optB88-vdW gives CuSe3Br (Pmna) a calculated band gap of 0.82 eV. As measured, CuSe3Br (phase not stated) has an optical gap of 2.0 eV (single crystal, 298 K, approximate value, spectral reflectance).

MS2 predicts that the bismuth molybdenum oxide Bi<sub>2</sub>Mo<sub>2</sub>O<sub>9</sub> (P2<sub>1</sub>/c) has a volume of 14.7 Å³ per atom. Measurements on it find a volume of 14.81 Å³/atom (diffraction).

DFT (r2SCAN) predicts that pyrite-type OsS<sub>2</sub> (Pa-3) has a calculated band gap of 0.14 eV. As measured, OsS2 (Pa-3) has an optical gap of 2.0 eV (pyrite, polycrystal).

r²SCANh gives strontianite (SrCO3) (Pnma) a calculated least direct gap of 6.17 eV.

r²SCAN+rVV10 predicts that orthorhombic Ca<sub>2</sub>Ge has a cohesive energy of 3.56 eV per atom.

r²SCAN0 predicts that filled skutterudite P12PrRu4 has a bulk modulus of 192 GPa. Experimentally, it has a bulk modulus of 207 GPa (give or take 12, at room temperature, by x-ray diffraction under pressure, on a powder).

DFT (LDA) predicts that tetragonal Mn<sub>2</sub>B has a spin moment of Mn of 0.00 μB and a spin moment of B of 0.00 μB.

G0W0 from r²SCAN gives double perovskite Ba2MgWO6 (Fm-3m) (on the r2SCAN structure) a calculated band gap of 4.86 eV.

vdW-DF-cx predicts that half-Heusler TiNiSb has an energy of formation of -0.51 eV per atom.

HSEsol predicts that the cesium magnesium tin selenide Cs<sub>2</sub>MgSn<sub>3</sub>Se<sub>8</sub> (P2<sub>1</sub>2<sub>1</sub>2<sub>1</sub>) has a lattice constant a of 7.917 Å, a lattice constant b of 12.931 Å and a lattice constant c of 18.383 Å. Experiment gives it a = 7.905, b = 12.766, c = 18.474 Å (293 K, diffraction, on the paper's own axes).

revPBE+D3 predicts that brucite Mg(OH)2 (P-3m1) has an electronic permittivity of 2.64. In experiments on Mg(OH)2 (P-3m1), the electronic permittivity is 2.5 (brucite, single crystal, along c, square of measured refractive index).

r²SCAN+rVV10 predicts that the lithium calcium osmium oxide LiCa<sub>3</sub>OsO<sub>6</sub> (R-3c) has an energy of formation of -2.57 eV per atom.

AM05 gives PdGa (P213) a longitudinal speed of sound of 4.87 km/s, a transverse speed of sound of 2.46 km/s and a Debye temperature of 337 K.

BLYP gives C15 ZrMo<sub>2</sub> (Fd-3m) an energy of formation of -0.16 eV per atom. In experiments on ZrMo2 (Fd-3m), the formation enthalpy is -17.4 kJ/mol (powder, high-temperature direct synthesis calorimetry).

HSE06+D3, Reuss's bound, as under hydrostatic pressure gives the barium yttrium copper oxide Ba<sub>2</sub>YCu<sub>4</sub>O<sub>8</sub> (Cmmm) a bulk modulus of 118 GPa. In experiments on Ba2YCu4O8 (Cmmm), the bulk modulus is 112 GPa (powder, X-ray diffraction).

r²SCANh gives YRh2 (Fd-3m) a volume of 17.4 Å³ per atom. Experimentally, it has a volume of 17.49 Å³/atom (diffraction).